CaFCl (P4/nmm), under biaxial strain of +1.5% in the (001) plane; LDA; volume 16.0 Å³/atom [lab value: unstrained CaFCl (P4/nmm): volume 17.23 Å³/atom (diffraction)]
Fe2PCl (P4mm), -1% uniaxial strain parallel to [110]; rev-vdW-DF2; magnetic moment 1.06 μB/atom
Au3Al (Pm-3m), constrained to the Au3Mg lattice; PBEsol; elastic constant C44 26.65 GPa; Poisson's ratio (Hill average) 0.428; longitudinal speed of sound in a polycrystal 3.318 km/s; transverse speed of sound in a polycrystal 1.179 km/s; elastic Debye temperature 155.4 K
CdSnO3 (Pnma); PBE0@PBE; computed band gap 3.20 eV [lab value: band gap 3.0 eV (powder)]
cubic perovskite CsCdF3 (Pm-3m); PBE+SOC; formation energy -2.70 eV/atom
Pb4SnS5 (Immm); mBJ; computed smallest direct gap 0.805 eV
ordered Ga0.6Al0.4As0.8Sb0.2 (R3m), under biaxial strain of +1.6% in the (0001) plane; PET-MAD-S 1.6 (machine-learned potential); volume 24.7 Å³/atom
LaZn3Si2 (P6/mmm), P6/mmm symmetry prior to optimization; r²SCAN; density of states within about 0.4 eV of the Fermi level 0.421 states/eV per atom
Al3PAsSb (P3m1); PBE; lowest optical phonon at the zone centre (negative if imaginary) 54.81 cm⁻¹
HfGeO4 (Cmmm); PBE; computed smallest direct gap 1.505 eV
RuIrCo2 (C2/m), +0.8% uniaxial strain parallel to [010]; PBE; longest distance from Co to its first shell of neighbours 2.674 Å; mean transverse strain -0.186 %
CdCo2O3 (I-4m2); PBE (remark: not the ground state); spin polarisation near the Fermi level -83.19 %; largest spin moment on one atom 2.526 μB
zinc-blende SnS; PET-MAD-S 1.6 (machine-learned potential); energy relative to the Pnma structure 384.9 meV/atom
TaSnSe4, free-standing 2D crystal, both in-plane lattice constants changed by -1%; PBEsol; density of states within about 0.2 eV of the Fermi level 0.434 states/eV per atom
BiSbSe3 (Cm); LDA (remark: doubtful: it includes the strain energy of another functional's geometry); formation energy -0.25 eV/atom
ordered MgSn0.5Si0.5Sb2 (I-4); PBE0; computed band gap 1.92 eV